Calculated properties

We ran r2SCAN+rVV10 on zinc indium sulfide(11-20) surface (R3m) and found that its IP is 5.4 eV.

We ran r2SCAN+rVV10 on diindium pentatelluride(I) (Cc) and found that its net spin moment is 0.0 Bohr magnetons per atom.

We ran DFT-HSE06 on HgAgS (C2/m) and found that its computed direct gap Eg^dir is 2.31 eV, its computed Eg (with SOC) is 2.21 eV, its theoretical density is 7.25 g/cc and its E_hull (compound itself excluded from the hull) is -1 meV atom⁻¹.

We ran DFT-r2SCAN on moncheite (platinum ditelluride) and found that its current spin polarization (I_maj − I_min)/(I_maj + I_min) is 0.00 %, its lowest intraband plasma frequency over all polarization directions is 4.13 eV, its free-carrier plasma frequency along the direction where it is highest is 4.44 eV, its electron mean free path–resistivity product λρ_0 is 18.6 10⁻¹⁶ Ω m², its best-axis ρλ product is 18.4 10⁻¹⁶ Ω m² and its ρλ along the worst axis is 19.1 10⁻¹⁶ Ω m².

When HfAg2Cs2S4 (P42/mcm) is calculated with r2SCAN+rVV10, the E_f is -1.2 eV per atom.

When In2SbTe (P4/mmm) is calculated with DFT-r2SCAN, the theoretical density is 6.85 g/cc, the E_hull (compound itself excluded from the hull) is 114 meV atom⁻¹ and the total DOS at the Fermi energy is 0.32 per eV per atom.

When melilite-type CdBa2Ge2O7 is calculated with DFT-HSE06, the computed direct gap Eg^dir is 4.78 eV, the computed Eg (with SOC) is 4.62 eV, the theoretical density is 5.13 g/cc and the E_hull (compound itself excluded from the hull) is -19 meV atom⁻¹.

We ran r2SCAN+U on Cr2RaO6 (Cmcm) and found that its mean atomic volume is 15 Å^3/atom.

We ran r2SCAN+rVV10 on chalcopyrite lithium indium diselenide (I-42d) and found that its theoretical density is 4.49 g/cc, its E_hull (compound itself excluded from the hull) is -55 meV atom⁻¹ and its atomisation energy per atom is 3.44 eV per atom. When LiInSe2 (orthorhombic, Pna21) is measured, the density is 4.47 g/cm³.

When calcium fluoride (Pnma) is calculated with Boltzmann equation in r2SCAN, the wave-like tunneling fraction of the lattice thermal conductivity at room temperature from the Boltzmann transport equation with r2SCAN is 23.36 %, the highest-to-lowest directional ratio of lattice thermal conductivity κl at room temperature obtained by solving the BTE with r2SCAN force constants is 1.07, the minimum principal component of κph(300 K) from the BTE at the r²SCAN level is 2.72 W/(m·K), the average frequency-normalised phonon linewidth at room temperature (Boltzmann transport, r2SCAN) is 4.56 % and the average lattice thermal conductivity at room temperature (r2SCAN) is 2.83 W/(m·K). Experimentally, CaF2 (phase not stated) has a thermal conductivity of 10 W/(m K) (undoped).

When LiY2Si2 (P4/mbm) is calculated with DFT-r2SCAN, the theoretical density is 3.71 g/cc, the E_hull (compound itself excluded from the hull) is 53 meV atom⁻¹, the atomisation energy per atom is 4.54 eV per atom and the total DOS at the Fermi energy is 0.53 per eV per atom.

When Cd4MgSe5 (I-4) is calculated with r2SCAN+rVV10, the theoretical density is 5.18 g/cc, the E_hull (compound itself excluded from the hull) is 5 meV atom⁻¹ and the atomisation energy per atom is 2.93 eV per atom.

We ran DFT-r2SCAN on GaMo2C MAX phase and found that its E_f is -0.1 eV per atom.

We ran r2SCAN+U on Mg2NiO3 (C2/m) and found that its E_f is -2.4 eV per atom.

When Cd4SiSe6 (Cc) is calculated with strained cells' stresses (r2SCAN+rVV10), the longitudinal modulus CL as entered in AMSET is 64 GPa.

When Zr3SiO8 (I-42m) is calculated with DFT (LDA), the mean atomic volume is 10 Å^3/atom.

When Er2O2Te (C2/c) (temperature: 300) is calculated with DFT-r2SCAN, the lattice thermal conductivity along the most conductive direction at room temperature (BTE, r2SCAN) is 8.25 W/(m·K), the isotopically pure average lattice thermal conductivity at room temperature (r2SCAN, BTE) is 6.08 W/(m·K), the proportion of heat-carrying phonon scattering due to four-phonon interactions in an r2SCAN BTE calculation at room temperature is 8.2 %, the Λ50 at room temperature (phonon BTE, r2SCAN) is 14.5 nm, the BTE-calculated LTC along the a axis at room temperature using r2SCAN is 3.02 W/(m·K) and the BTE-calculated b-direction phonon thermal conductivity κph at room temperature in r2SCAN is 8.25 W/(m·K).

We ran r2SCANh on Nb10LiO18 (P21/c) and found that its maximum atomic magnetic moment μ_max is 0.12 Bohr magnetons and its magnetization is 0.03 T.

When NiSn(BO3)2 (R-3) is calculated with r2SCAN, quasi-harmonic to first order, the direction-averaged linear expansion coefficient αL(300 K) computed with the r2SCAN functional is 6.1 ppm/K, the mean αL (r²SCAN, 300–1000 K) is 7.6 ppm/K, the r2SCAN-calculated mean Grüneisen constant at room temperature is 1.12 and the thermal pressure coefficient αK_T at room temperature calculated with r²SCAN is 3.02 MPa/K.

When Pd4Y (Imma) is calculated with DFT-r2SCAN, the r2SCAN plasma frequency is 4.09 eV, the 300 K resistivity of 8-nm-wide square nanowires calculated with the r²SCAN functional is 23.3 μΩ-cm, the phonon contribution to the resistivity at 77 K (Ziman formula, r2SCAN meta-GGA) is 3.10 μΩ-cm, the r2SCAN Drude scattering time τ at room temperature is 19.0 fs, the temperature coefficient of the phonon-limited resistivity at room temperature in r2SCAN is 0.347 % per K and the r2SCAN electrical resistivity anisotropy ratio (max/min) is 2.23.

We ran the Boltzmann equation for a metal (r2SCAN, scaled by Ziman's formula, with PBEsol's spin-orbit correction) on Sc5Te8 (C2/m) and found that its Ziman resistivity ρe-ph at T = 77 K (r²SCAN plus SOC correction, if any) is 11.29 μΩ-cm.

We ran r2SCAN, harmonic on hexagonal monocalcium aluminate and found that its minimum optical phonon frequency at q = 0 (r2SCAN, imaginary given as negative) is 54 1/cm, its highest optical phonon frequency at the Gamma point calculated with r2SCAN without LO/TO splitting is 895 1/cm, its lowest cell-doubling phonon frequency (r2SCAN, negative if imaginary) is 47 1/cm, its largest-magnitude imaginary frequency in the r2SCAN phonon spectrum (shown as negative, 0 if none) is 0 1/cm, its maximum phonon frequency (r2SCAN) is 926 1/cm and its mean vibrational frequency from the r²SCAN functional is 440 1/cm.

We ran r2SCAN, Reuss's bound at 300 K on cubic antiperovskite AlLa3N and found that its bulk modulus (Reuss bound) at room temperature calculated with r²SCAN is 67.2 GPa.

We ran DFT-r2SCAN on Mo4W3(107) surface (I4/mmm) and found that its γ_surf is 3.2 J/m^2.

We ran r2SCAN+U with the gap of HSE06, with independent particles on V3K3O8 (P-3m1) and found that its film extinction coefficient at 365 nm is 0.02 and its refractive index n of the film at 365 nm is 2.31.

When hexagonal MnNiGa (P63/mmc) is calculated with DFT-r2SCAN, the theoretical density is 7.83 g/cc, the E_hull (compound itself excluded from the hull) is -29 meV atom⁻¹, the atomisation energy per atom is 3.94 eV per atom and the total DOS at the Fermi energy is 0.39 per eV per atom.

When W5Li7O16 (P1) is calculated with r2SCAN+U+rVV10, with HSE06's ε∞, the highest Γ-point phonon frequency including LO–TO splitting is 928 1/cm and the combined spectral width of the hyperbolic regions is 557 1/cm.

We ran r2SCAN+rVV10 on Hg4MgSe5 (I-4) and found that its bulk modulus B is 52 GPa.

We ran DFT-r2SCAN on ZnBa2O3 (C2/c) and found that its mean atomic volume is 17 Å^3/atom. Experimentally, it has a volume of 17.36 Å³/atom (diffraction).

We ran DFT-r2SCAN on VZrO4(114) surface (I41/a) and found that its γ_surf is 1.1 J/m^2.

When NiCuAl (Cmcm) is calculated with DFT-r2SCAN, the net spin moment is 0.0 Bohr magnetons per atom.

We ran r2SCAN+rVV10 on Ga3Sr2 (Cmcm) and found that its computed bandgap is 0.0 eV.